Computed values

InAl2NAs2 in I-4m2, +1% biaxial strain in the (001) plane / MS2 / mean atomic volume 19.1 Å^3/atom
NbNi2 in No. 71, +1.2% biaxial strain in the (001) plane / DFT-r2SCAN / mean atomic volume 13.0 Å^3/atom
Ta3MoN4 in No. 187 / DFT-PBEsol / mean atomic volume 10.4 Å^3/atom
HfNiBi in No. 216, +1.5% biaxial strain in the (110) plane / mBEEF / mean atomic volume 19.7 Å^3/atom
WO3 in No. 113, -1.5% biaxial strain in the (100) plane / DFT-HSE06 / mean atomic volume 13.8 Å^3/atom; vs experiment: unstrained WO3 (P21/c): volume 13.24 Å³/atom (diffraction)
Mo3Ir in No. 10 / DFT-r2SCAN / mean atomic volume 15.3 Å^3/atom
TaPt2Al in No. 123 / r2SCAN+rVV10 / mean atomic volume 15.1 Å^3/atom
CuSnSb in No. 156 / DFT-HSE06 (remark: doubtful: it relaxed to a cell whose proportions differ from the given one's by over 8%) / mean atomic volume 23.8 Å^3/atom
ScRh2Si2 in No. 69 / BEEF-vdW / mean atomic volume 15.7 Å^3/atom
YVO4 in I41/amd / DFT (LDA) / mean atomic volume 12.8 Å^3/atom; vs experiment: volume 13.28 Å³/atom (diffraction)
SrGaAlS4 in No. 125 / DFT (LDA) / mean atomic volume 22.2 Å^3/atom
La3AgO6 in P2/m / DFT-PBEsol / mean atomic volume 15.1 Å^3/atom
MgZn2Ga2O6 in No. 160 / SevenNet-l3i5 (machine-learned potential) / mean atomic volume 11.5 Å^3/atom
WSSe in No. 160, at 6 GPa / r2SCAN+D3(BJ) / mean atomic volume 17.5 Å^3/atom
CaZn7S5Se3 in No. 156 / r2SCAN+rVV10 / mean atomic volume 21.6 Å^3/atom
ordered PbS0.4Se0.6 in No. 139, +3% biaxial strain in the (001) plane / DFT-HSE06 / mean atomic volume 29.8 Å^3/atom
SrBaMgPAs in No. 36 / DFT-r2SCAN / mean atomic volume 29.7 Å^3/atom
TiGeO4 in No. 119, -2% biaxial strain in the (001) plane / DFT-HSE06 / mean atomic volume 10.7 Å^3/atom
YZnIn5 in No. 123 / DFT (LDA) / mean atomic volume 22.8 Å^3/atom
Ti2BiSb3 in Fmm2 / DFT (LDA) / mean atomic volume 21.2 Å^3/atom
ordered Zr0.25Ti0.75N in No. 47 / DFT-PBEsol / mean atomic volume 10.0 Å^3/atom
K3NaMoWO8 in P3m1, -0.5% uniaxial strain along [11-20] / r2SCAN+D3(BJ)-ATM / mean atomic volume 16.7 Å^3/atom
CaClAt in P4/nmm / rVV10 / mean atomic volume 30.3 Å^3/atom
MoN2 in No. 194, at 10 GPa / PET-OMat-S (machine-learned potential) / mean atomic volume 9.3 Å^3/atom